HSE06@PBE predicts that W4Se5Te3 (space group Cm) (+3.6% uniaxial strain along [010], other dimensions held) has a theoretical direct gap Eg,dir of 1.345 eV.

r2SCAN+D3(BJ) gives AgCN (space group R3m) (-0.5% biaxial strain in the (11-20) plane) (remark: doubtful: it relaxed to a cell whose proportions differ from the given one's by over 8%) a theoretical direct gap Eg,dir of 3.576 eV.

GGA-PBEsol predicts that ScPO4 (space group Cmcm, no. 63) has a theoretical direct gap Eg,dir of 3.621 eV.

r2SCAN meta-GGA predicts that ordered HfMo0.5W0.5O5 (space group Pm, no. 6) (+0.5% equibiaxial strain in (001)) has a theoretical direct gap Eg,dir of 1.440 eV.

HSEsol predicts that ZrSiO4 (space group I41/amd) (+2% biaxial strain in the (110) plane) has a theoretical direct gap Eg,dir of 6.625 eV.

HSE12 gives AgBC4N4 (space group P-43m) (-0.8% biaxial strain in the (001) plane) a theoretical direct gap Eg,dir of 6.658 eV and a median energy of optical transitions of 10.35 eV.

HSE06 hybrid DFT gives pyrite-type GeN2 (space group Pa-3, no. 205) a theoretical direct gap Eg,dir of 4.395 eV and a median energy of optical transitions of 10.12 eV.

DD-r2SCANH predicts that SiCl3 (space group R-3, no. 148) (strained +2.25% in shear between [1-100] and [11-20]) has a theoretical direct gap Eg,dir of 8.725 eV.

GLLB-SC predicts that Al6Se5S (space group P3m1, no. 156) (+1.5% equibiaxial strain in (0001)) has a theoretical direct gap Eg,dir of 3.428 eV.

HSE06 hybrid DFT gives CdSnSSe (space group P63mc) a theoretical direct gap Eg,dir of 0.925 eV and a median energy of optical transitions of 4.308 eV.

RS-DDH predicts that C2H10N2O5 (space group P21212, no. 18) has a theoretical direct gap Eg,dir of 7.526 eV.

r2SCAN meta-GGA gives CdHg3S4 (space group I-42m) a theoretical direct gap Eg,dir of 0.200 eV.

GGA-PBEsol predicts that Cs2LiRhF6 (space group P-3m1, no. 164) (uniaxial [11-20] strain of +2%) has a theoretical direct gap Eg,dir of 2.208 eV.

DFT-LDA predicts that PbMgSn2SeS3 (space group Cm, no. 8) (at the lattice parameters of PbCdSn2SeS3) has a theoretical direct gap Eg,dir of 0.730 eV.

r2SCAN meta-GGA predicts that AlSI (space group P21/m, no. 11) has a theoretical direct gap Eg,dir of 1.859 eV.

LAK predicts that ordered Sn1.5Si1.5N4 (space group Pm, no. 6) has a theoretical direct gap Eg,dir of 2.403 eV.

DD-r2SCANH gives NaAu3ZrTe4 (space group P-42m, no. 111) a theoretical direct gap Eg,dir of 1.391 eV.

HSE06 hybrid DFT gives In2Al4As5Bi (space group P3m1, no. 156) (-1.5% equibiaxial strain in (0001)) a theoretical direct gap Eg,dir of 0.447 eV, a strain-induced change in total energy of 5.457 meV atom⁻¹ and an average of the two in-plane principal stresses (tension taken as positive) of -2.212 GPa.

DD-r2SCANH predicts that CaZrSi2O7 (space group C2) has a theoretical direct gap Eg,dir of 8.181 eV.

Measurements on unstrained BaNb2O6 (C2221) find a band gap of 3.77 eV (powder, diffuse reflectance). B3LYP predicts that BaNb2O6 (space group Pmma, no. 51) (+2.4% equibiaxial strain in (001)) has a theoretical direct gap Eg,dir of 4.053 eV.

HSE06 hybrid DFT predicts that AlPb2TaO6 (space group I4/m, no. 87) (external pressure of 6 GPa) has a theoretical direct gap Eg,dir of 3.751 eV.

HSE06 hybrid DFT predicts that Pb2Hg2Se3Te (space group P3m1) has a theoretical direct gap Eg,dir of 0.444 eV.

HSE06 hybrid DFT predicts that ordered Cd0.6Hg0.4S (space group Imm2, no. 44) (-0.75% equibiaxial strain in (001)) has a theoretical direct gap Eg,dir of 1.293 eV, a strain-induced change in total energy of 0.532 meV atom⁻¹ and an average of the two in-plane principal stresses (tension taken as positive) of -0.378 GPa.

LC-ωPBE predicts that CsTaAs2O8 (space group C2/m, no. 12) (-1% equibiaxial strain in (010)) has a theoretical direct gap Eg,dir of 10.76 eV.

HSE06+D3 predicts that C4H5IN2O (space group P-1, no. 2) (-4.5% biaxial strain parallel to (010), zero out-of-plane strain) has a theoretical direct gap Eg,dir of 4.898 eV, a strain-induced change in total energy of 6.470 meV atom⁻¹ and an average of the two in-plane principal stresses (tension taken as positive) of -1.805 GPa.

GW (G₀W₀@r2SCAN) gives ordered Si0.5Ge2.5N4 (space group Pm, no. 6) (strained +1.8% in shear between [001] and [010]) a theoretical direct gap Eg,dir of 4.628 eV.

In the lab, La2MoO6 (I-42m) at ambient pressure shows a band gap of 3.65 eV (powder, absorption edge from reflection spectrum). HSE06 hybrid DFT gives La2MoO6 (space group I-42m) (at 12 GPa) a theoretical direct gap Eg,dir of 4.983 eV and a median energy of optical transitions of 9.687 eV.

HSE06 hybrid DFT gives Cu2HgSiS2TeSe (space group P1, no. 1) (-4.5% biaxial strain parallel to (001), zero out-of-plane strain) a theoretical direct gap Eg,dir of 1.569 eV, a strain-induced change in total energy of 43.25 meV atom⁻¹ and an average of the two in-plane principal stresses (tension taken as positive) of -7.573 GPa.

HSE06 hybrid DFT gives ScCuSO (space group R3m, no. 160) a theoretical direct gap Eg,dir of 2.712 eV.

HSE12s predicts that NaCuHgSiS4 (space group I-4, no. 82) has a theoretical direct gap Eg,dir of 2.207 eV and a hole effective mass (harmonic mean over directions) of 1.465 m₀.

As measured, unstrained ScCuO2 (3-layer polytype, R-3m) has an optical gap of 3.88 eV (powder, UV-vis absorption spectra). HSE06 hybrid DFT gives 2H-ScCuO2 (strained +2.4% in shear between [1-100] and [11-20]) a theoretical direct gap Eg,dir of 3.795 eV, a strain-induced change in total energy of 1.801 meV atom⁻¹ and a shear stress of 1.870 GPa.

DSH gives H2Cd2O3 (space group P-3m1, no. 164) a theoretical direct gap Eg,dir of 2.866 eV.